Computed values

Sc2TaNbGe2 (space group P-4m2) by hybrid DFT (HSE06) => near-Fermi-level density of states (DOS, window half-width ≈ 0.2 eV) 0.783 states/eV per atom
(11-20) Cu2NiCo4 surface (space group R3m), t_film = 3.7 Å by DFT (r2SCAN) (remark: doubtful) => spin polarization near EF -60.86 %
HgZn2Se2Te (space group P3m1), (11-20) surface, 8.4 Å film by DFT (PBEsol) => surface energy per unit area 0.3 J m⁻²
SnZnHg2S4 (space group P-42m) by DFT (PBEsol) => ΔEf -0.3 eV per atom
(110) ZnRhSc2 surface (space group Fm-3m), t_film = 11.5 Å by DFT (r2SCAN) => surface energy per unit area 1.4 J m⁻²
PdRb2F2Cl2 (space group Pmm2), neutral vacancy on the F sublattice (V_{F}), 28-site supercell, all Δμ = 0 relative to the elemental phases by r²SCAN+D3(BJ) => formation energy E_f 4.2 eV
PtS2Cl2 (space group C2/m) by HISS (remark: doubtful) => hole effective mass mh* harmonically averaged over directions 0.453 m₀
Sn2AuPtSr (space group P4/nmm) by DFT (r2SCAN) => ΔEf -0.8 eV per atom
BiZnCu (space group F-43m), Te dopant on a Bi site (Te_{Bi}), doped with 25% tellurium by DFT (PBEsol) (remark: doubtful) => near-Fermi-level density of states (DOS, window half-width ≈ 0.4 eV) 0.293 states/eV per atom
Ca5Ag4Zn, (101) film, about 7 Å thick ({510} on the underlying cubic axes), with Au for the outermost Ag by N12 => WF 3.1 eV
Al2NiTi6 (space group P-62m), neutral vacancy on the Ti sublattice (V_{Ti}) (14-fold site), 27-site supercell, all Δμ = 0 relative to the elemental phases by DFT (PBEsol) => formation energy E_f 2.9 eV
Cu2GeSSe2 (space group Cm), N substituting for S, 1 in 6 by optB88-vdW (remark: doubtful: it includes the strain energy of another functional's geometry) => ΔE_sub 1.4 eV
In4PtMg (space group I4/mcm), Co dopant on a Pt site (Co_{Pt}), substituted fraction x = 1/4 by HSEsol => near-Fermi-level density of states (DOS, window half-width ≈ 0.4 eV) 0.393 states/eV per atom
(100) GeS2 surface (space group Fdd2), t_film = 11.9 Å by hybrid DFT (HSE06) (remark: doubtful: the cells may differ in a second way, such as a distortion that only some of them made, so their differences needn't come from the stated change) => IP 6.9 eV
(11-20) Al4CuAg surface (space group P3m1), t_film = 4.2 Å by DFT (PBEsol) (remark: doubtful: the cells may differ in a second way, such as a distortion that only some of them made, so their differences needn't come from the stated change) => near-Fermi-level density of states (DOS, window half-width ≈ 0.2 eV) 0.437 states/eV per atom
Hg2CdS3 (space group I-4m2), neutral vacancy on the S sublattice (V_{S}) (next to 4 Hg), periodic cell with 30 atoms by hybrid DFT (HSE06) => theoretical largest spacing between adjacent energy levels near the Fermi level 1.623 eV, theoretical HOMO-LUMO gap 1.623 eV
(110) CuCo3Nb2 surface (space group Ama2), t_film = 8.5 Å by DFT (r2SCAN) => net magnetization 0.9 μ_B/atom
Cu3SrBa2As3 (space group R32) by DFT (PBEsol) => vL (polycrystal) 4.265 km s⁻¹, transverse acoustic velocity vT in polycrystalline form 2.485 km s⁻¹, ΘD (elastic) 287.0 K
B3N2As (space group P3m1) by r²SCAN+SOC => near-Fermi-level density of states (DOS, window half-width ≈ 0.4 eV) 0.075 states/eV per atom
(001) NiBaSi surface (space group Cmce), t_film = 11.3 Å by r²SCAN+rVV10 => surface energy per unit area 1.3 J m⁻²
AuPd2AgO4 (space group P2/m) by SCAN0 (remark: doubtful) => theoretical largest spacing between adjacent energy levels near the Fermi level 1.325 eV, theoretical HOMO-LUMO gap 1.325 eV
Cu2MgBa (space group P6_3/mmc), Ag dopant on a Cu site (Ag_{Cu}), substituted fraction x = 1/16 by N12 => ΔE_sub -0.3 eV
AlNbO4 (space group P2/c), neutral O vacancy (next to 2 Al and 1 Nb), 48-atom cell, from the pure elements by DFT (r2SCAN) => formation energy E_f 6.2 eV
HfSe3 (space group P2_1/m), Nb dopant on a Se site (Nb_{Se}) (site 1 of 3), substituted fraction x = 1/24 by r²SCAN+D3(BJ) => a 5.312 angstrom, b-axis lattice constant 3.699 angstrom, unit-cell parameter c 9.318 angstrom, ⟨dNN⟩ at the dopant site 2.576 angstrom, volumetric strain based on volume per atom -3.056 %
GaAlY4Ca2O2 (space group I4/mmm) by hybrid DFT (HSE06) => cell volume per atom 21 Å³/atom
AlCuRh14 (space group P4/mmm), neutral vacancy on the Rh sublattice (V_{Rh}) (site 5 of 5), periodic cell with 32 atoms by vdW-DF3-opt1 => near-Fermi-level density of states (DOS, window half-width ≈ 0.4 eV) 1.333 states/eV per atom
(110) AlZnTi3 surface (space group Cmcm), t_film = 7.6 Å by DFT (r2SCAN) => near-Fermi-level density of states (DOS, window half-width ≈ 0.2 eV) 1.074 states/eV per atom
1T-HfS2 (space group P-3m1), Cr dopant on a Hf site (Cr_{Hf}), substituted fraction x = 1/9 by hybrid DFT (HSE06) (remark: doubtful: the moment doesn't fit the electron count, so bands are partly filled on this k-mesh) => theoretical largest spacing between adjacent energy levels near the Fermi level 1.594 eV, theoretical HOMO-LUMO gap 0.000 eV, M_tot per cell 2.25 μ_B, maximum spin magnetic moment on a single atom 3.033 μ_B; vs expt.: undoped HfS2 (1T, CdI2-type, P-3m1): band gap 1.99 eV (300 K, optical absorption)
ZnPtSr2 (space group Amm2) by r²SCAN-L => near-Fermi-level density of states (DOS, window half-width ≈ 0.2 eV) 0.561 states/eV per atom, mean Fermi speed 4.511 10⁵ m/s
Ti2CuAl (space group P21/m), (001) surface, 22.5 Å film by WC => near-Fermi-level density of states (DOS, window half-width ≈ 0.2 eV) 1.082 states/eV per atom
InTi3 (space group Fm-3m), neutral N in an interstitial position (N_{i}), periodic cell with 32 atoms by r²SCAN+rVV10 => near-Fermi-level density of states (DOS, window half-width ≈ 0.4 eV) 0.862 states/eV per atom, spin polarization near EF -19.39 %, maximum spin magnetic moment on a single atom 1.553 μ_B
(100) HfSbTe surface (space group Immm), t_film = 3.8 Å by SevenNet-0 (machine-learned potential) => surface energy per unit area 0.8 J m⁻²